formula, space group, case, theory, remark, result, measured
wurtzite cadmium telluride, -, uniaxially strained by +0.5% along [0001], sX-LDA, -, computed band-gap energy 1.34 eV, "CdTe (P63mc): band gap 1.47 eV (film, UV-Vis absorption)"
InGa5N5As, "P3m1, trigonal", -, r2SCAN, without LO-TO splitting, highest optical phonon frequency at Γ 678 cm-1, -
Fe5Ni3, R32, -, PET-OMat-S (machine-learned potential), -, bulk modulus 175 GPa, -
YZrPb, "P4/nmm, tetragonal", -, r2SCAN+SOC, -, DOS within ~0.4 eV of E_F 0.693 states/eV per atom, -
HfTiGe2O8, I-4, at 8 GPa, PBEsol, -, ε_s 25.1, -
zinc hexafluorosilicate, "Fm-3m, cubic", -, PBEsol, -, ε_s 5.7, -
Al8P7As, P3m1, -, r2SCAN, -, D_calc 2.528 g/cm³; average nearest-neighbour interatomic distance 2.379 Å; length of lattice vector a 3.884 Å; lattice constant c 25.53 Å; mean distance d_avg of the 4 nearest atoms from the Al site 2.383 Å, -
Co4N, Pm-3m, +3% biaxial strain in the (111) plane, SevenNet-0 (machine-learned potential), -, lowest zone-center optical phonon frequency (negative if imaginary) 82.87 cm-1, -
TiTa2VC3, R3m, -, SevenNet-0 (machine-learned potential), -, lowest zone-center optical phonon frequency (negative if imaginary) 88.58 cm-1, -
Ga2Al3PSb4, "R3m, rhombohedral", -, rSCAN, doubtful: it includes the strain energy of another functional's geometry, formation energy from the elements -0.30 eV/atom, -
FrAu2CuSe2, "C2/m, monoclinic", -, PBEsol, -, harmonic average of the effective mass of holes over crystal directions 0.416 m₀; VRH shear modulus G 7.08 GPa; Hill-averaged Young's modulus 18.38 GPa; ν (Hill average) 0.299; polycrystalline longitudinal sound velocity 1.807 km s⁻¹, -
Ti2W2CN3, "Pmm2, orthorhombic", -, PET-OMAD-S (machine-learned potential), -, atomic volume 10.0 Å3/atom, -